BaPdO2 in P4/mmm / r²SCAN / calculated energy band gap 0.00 eV
Ru3Pd2Ge2Si3 in Cmmm / AM05 / calculated energy band gap 0.00 eV
Sn2LaKO6 in #123, at 10 GPa / GGA-PBE / calculated energy band gap 1.90 eV
WNbS4, two-dimensional crystal, +2% biaxial strain in its plane / GGA-PBE / calculated energy band gap 0.00 eV
GaCo4Mn2Si in #166 / r²SCAN / calculated energy band gap 0.00 eV
In3Si6N11 in P4bm / GGA-PBEsol / calculated energy band gap 0.00 eV
PbF4 in #139, on the lattice of SnF4 / HSEsol / calculated energy band gap 3.54 eV
rocksalt SrS in #225, at 3 GPa / GW (G0W0 from PBE) / calculated energy band gap 3.84 eV [measured: SrS (rock salt, Fm-3m) at ambient pressure: band gap = 4.3 eV (indirect)]
VZrF6 in #139 / HSE / calculated energy band gap 2.90 eV
4H-ZnS in P63mc, started as P63mc / r²SCAN / calculated energy band gap 2.77 eV [measured: band gap = 3.85 eV (4H)]
Al3GaN4 in #6, +3.6% uniaxial strain along [100] / WC / calculated energy band gap 3.31 eV [measured: Al0.75Ga0.25N (alloy, wurtzite, P63mc): band gap = 5.25 eV (film, 300 K, deep-UV photoluminescence)]
CdZnTe2 in P63mc / HSE06@PBE / calculated energy band gap 1.39 eV